We ran DFT (PBEsol) on γ-TiAl (P4/mmm) (-3% uniaxial strain along [001], other dimensions held) (remark: without LO-TO splitting) and found that its highest-frequency Γ mode without LO–TO splitting is 338 cm⁻¹. When orthorhombic Sr2CuO3 (distrontium cuprate) (Immm) (+2% axial strain in the [001] direction) is calculated with DFT (PBEsol) (remark: without LO-TO splitting), the highest-frequency Γ mode without LO–TO splitting is 543 cm⁻¹. When tetragonal NiPd2Ti (P4/mmm) is calculated with hybrid DFT (HSE06) (remark: without LO-TO splitting), the highest-frequency Γ mode without LO–TO splitting is 232 cm⁻¹. We ran DFT (PBEsol) on Ba2P (Fm-3m) (remark: without LO-TO splitting) and found that its highest-frequency Γ mode without LO–TO splitting is 189 cm⁻¹. We ran hybrid DFT (HSE06) on tetragonal MoTa2W2 (I4mm) (remark: without LO-TO splitting) and found that its highest-frequency Γ mode without LO–TO splitting is 255 cm⁻¹. When tetragonal CHf2Mo2N3 (P4/mmm) is calculated with SevenNet-0 (machine-learned potential) (remark: without LO-TO splitting), the highest-frequency Γ mode without LO–TO splitting is 485 cm⁻¹. When tetragonal BiI2O2Y (P4mm) (under biaxial strain of +1% in the (001) plane) is calculated with MACE-MPA-0+D3(BJ) (machine-learned potential) (remark: without LO-TO splitting), the highest-frequency Γ mode without LO–TO splitting is 464 cm⁻¹. When infinite-layer CuO2Sr (+2.25% axial strain in the [100] direction) is calculated with PET-OMAD-S (machine-learned potential) (remark: without LO-TO splitting), the highest-frequency Γ mode without LO–TO splitting is 536 cm⁻¹. Experimentally, unstrained CuO2Sr (Cmcm) has a highest zone-centre phonon of 580 cm⁻¹ (single crystal, polarized far-infrared reflectivity fit).